Computed values

Formula  Space group  Case  Functional  Remark  Result  lab value
α-NiS  P63/mmc  +2.4% biaxial strain in the (0001) plane  LDA  -  softest optical mode frequency at q = 0 (negative if unstable) 38.36 1/cm  -
calcite-type TiBO3  R-3c  -  RPBE+U  -  DOS within ~0.2 eV of E_F 0.591 states/eV per atom; spin polarization around the Fermi energy 100 %; maximum spin magnetic moment on a single atom 0.936 μB  -
Ta2LiAgO6  R3  cell parameters taken from NaLiTa2O6  PBEsol  -  mean nearest-neighbor separation 1.996 Å; average distance from the Ag site to its 6 nearest neighbors 2.514 Å  -
Zr2AlC MAX phase  P63/mmc  -  rev-vdW-DF2  -  cell volume per atom 17.3 Å³/atom  -
AgZr  Pm-3m  -  EAM (force field)  -  cell volume per atom 20.2 Å³/atom  AgZr (P4/nmm): volume 19.85 Å³/atom (diffraction)
Ru3Ir  R-3m  -  LDA  doubtful: it includes the strain energy of another functional's geometry  formation enthalpy 0.09 eV atom⁻¹  -
rutile TiO2  P42/mnm  -3% biaxial strain in the (001) plane  Buckingham (force field)  -  cell volume per atom 9.7 Å³/atom  unstrained TiO2 (P42/mnm): volume 10.40 Å³/atom (diffraction)
LaYTe6  Amm2  +1% biaxial strain in the (001) plane, other dimensions held  LDA  doubtful  DOS within ~0.2 eV of E_F 0.298 states/eV per atom  -